Calculated properties

Calculations on glaserite-type Na$_{2}$BaMgP$_{2}$O$_{8}$ [P$\bar{3}$m1, #164] with PBEsol yield a volume of 12.1 Å³ per atom. In the lab, Na2BaMgP2O8 (P-3) shows a volume of 12.17 Å³/atom (diffraction).

Calculations on Ga1 In2 N4 Sc1 [I$\bar{4}$, #82] (+2.4% biaxial strain in the (100) plane, other dimensions held) with CHGNet 0.3.0 (machine-learned potential) yield an energy relative to the unstrained cell of 11.86 meV/atom and a mean in-plane stress, positive in tension of 5.335 GPa.

Calculations on Mo3 S5 Se3 W1 [Pm, #6] (+3% uniaxial strain along [010]) with PBE+D3(BJ) yield a lowest optical phonon at the zone centre (negative if imaginary) of 29.52 cm⁻¹, a mean electronic relative permittivity of 13.21 and a long-wavelength refractive index (mean over directions) of 3.634.

Calculations on B2 PdAl [Pm$\bar{3}$m, #221] (+0.5% biaxial strain in the (110) plane) with MACE-MPA-0 (machine-learned potential) yield an energy relative to the unstrained cell of 0.520 meV/atom and a mean in-plane stress, positive in tension of 1.146 GPa.

With PBE, we obtain for a 2D sheet of Br1 Cl1 Hf2 N2 (remark: doubtful) an electron affinity of 4.44 eV.

Calculations on rhombohedral perovskite LaGaO$_{3}$ (+0.75% biaxial strain in the (0001) plane) with PET-OMAD-S (machine-learned potential) yield a volume of 12.1 Å³ per atom. When unstrained LaGaO3 (R-3c) is measured, the volume is 11.91 Å³/atom (diffraction).

With PBE, we obtain for O4 Si1 Sn1 [F$\bar{4}$3m, #216] a shear modulus (Hill average) of 16.77 GPa, a Young's modulus (Hill average) of 47.58 GPa, an elastic constant C11 of 108.1 GPa, an elastic constant C12 of 91.44 GPa and an elastic constant C44 of 26.68 GPa.

Calculations on half-Heusler MgCuSb with PBE yield a formation energy of -0.28 eV per atom.

With SevenNet-l3i5 (machine-learned potential), we obtain for In1 Mn2 Sb1 [P$\bar{6}$m2, #187] a bulk modulus of 80 GPa.

With LDA, we obtain for Al1 Nb1 O6 Pb2 [P4/mmm, #123] a calculated smallest direct gap of 0.719 eV.

Calculations on B1 N1 [Fmm2, #42] (-2.4% biaxial strain in the (010) plane) with LDA (remark: without LO-TO splitting) yield a highest zone-center phonon frequency of 1559 cm⁻¹. In experiments on unstrained B1 N1 (hexagonal layered (h-B1 N1), P63/mmc), the highest zone-centre phonon is 1365 cm⁻¹ (powder, Raman spectroscopy).

With PET-OMat-S (machine-learned potential), we obtain for Pd3Sn [Pmmn] (+1.6% biaxial strain in the (100) plane) an energy relative to the unstrained cell of 5.415 meV/atom and a mean in-plane stress, positive in tension of 3.137 GPa.

Calculations on Heusler Co2MnGa [Fm-3m] with PBEsol yield a density of states within about 0.2 eV of the Fermi level of 0.544 states/eV per atom, a mean Fermi velocity of 1.933 10⁵ m/s, a spin polarisation near the Fermi level of 76.37 % and a largest spin moment on one atom of 2.575 μB. When it is measured, the ordered moment is 3 μB (L21, for Mn).

With PBEsol, we obtain for Cd3 Pd3 Sb2 [Pm, #6] (+3% biaxial strain in the (010) plane) a lattice constant a of 5.585 Å, a lattice constant b of 4.301 Å, a lattice constant c of 6.789 Å, a density of 9.534 g/cm³, a mean distance to the nearest neighbour of 2.737 Å and a shortest distance from Sb to its first shell of neighbours of 2.660 Å.

With HSE06, we obtain for SnO2 [P3221] a calculated band gap of 3.41 eV. In the lab, SnO2 (P42/mnm) shows a band gap of 3.7 eV (n-type).

With PBEsol, we obtain for Cd1 Pb1 S1 Se1 [Pmm2, #25] a volume of 31.1 Å³ per atom.

Calculations on LiPO3 [R3m] with r2SCAN+D3(BJ) yield a volume of 14.5 Å³ per atom. In the lab, LiPO3 (P21/c) shows a volume of 11.91 Å³/atom (diffraction).

Calculations on Mn1 Pt3 [P4/mmm, #123] with SCAN (remark: not the ground state; doubtful: it includes the strain energy of another functional's geometry) yield a formation energy of -0.57 eV per atom.

Calculations on CaTiO3 [Pm-3m] (on the lattice of SrTiO3) with MACE-MPA-0 (machine-learned potential) yield a shear modulus (Hill average) of 91.08 GPa, a Young's modulus (Hill average) of 227.6 GPa, an elastic constant C11 of 275.1 GPa, an elastic constant C12 of 89.80 GPa and an elastic constant C44 of 90.04 GPa. Experiment gives CaTiO3 (perovskite, Pnma) a shear modulus of 104 GPa (isotropic aggregate value).

Calculations on Mo1 N1 Ti1 [I$\bar{4}$m2, #119] with PET-MAD-S 1.6 (machine-learned potential) yield a formation energy of -0.96 eV per atom.

With MACE-MPA-0 (machine-learned potential), we obtain for fcc Ga a volume of 18.8 Å³ per atom. Measurements on Ga (Cmcm) find a volume of 18.68 Å³/atom (257 K, diffraction).

With PBEsol, we obtain for C2 Nb1 V1 [P4/mmm, #123] a volume of 10.1 Å³ per atom.

Calculations on C3 N1 Ti4 [Pm$\bar{3}$m, #221] with PBEsol (remark: without LO-TO splitting) yield a highest zone-center phonon frequency of 606 cm⁻¹.

With PBEsol, we obtain for Eu3 In4 Pt4 [I$\bar{4}$3m, #217] (on the lattice of Eu3Ni4In4) a net magnetic moment of 1.88 μB per atom.

Calculations on Ba1 Bi1 Cl1 Mg1 [P4/nmm, #129] with r²SCAN yield a density of states within about 0.2 eV of the Fermi level of 0.221 states/eV per atom.

Calculations on As1 In2 Sb1 [P3m1, #156] with LDA yield a volume of 30.1 Å³ per atom.

Calculations on LiHgSn [P63/mmc] with MACE-MPA-0 (machine-learned potential) yield a formation energy of -0.19 eV per atom.

With GFN1-xTB (tight binding), we obtain for Ge1 Si4 Sn1 [Cm, #8] (+1.6% uniaxial strain along [100]) a volume of 25.9 Å³ per atom.

With PBEsol, we obtain for TaW7 [Cmmm] (remark: without LO-TO splitting) a highest zone-center phonon frequency of 220 cm⁻¹.

Calculations on Al2 N1 P1 [P$\bar{6}$m2, #187] with HSE06 yield a calculated band gap of 1.18 eV.

With PET-OMat-S (machine-learned potential), we obtain for Hf5 N6 Nb1 [P2/m, #10] a volume of 11.6 Å³ per atom.

Calculations on AgCo2Sn [Pmm2] with MACE-MPA-0 (machine-learned potential) yield a shear modulus (Hill average) of 32.64 GPa, a Young's modulus (Hill average) of 88.10 GPa, a Poisson's ratio (Hill average) of 0.350, a longitudinal speed of sound in a polycrystal of 3.855 km/s, a transverse speed of sound in a polycrystal of 1.853 km/s and an elastic Debye temperature of 251.3 K.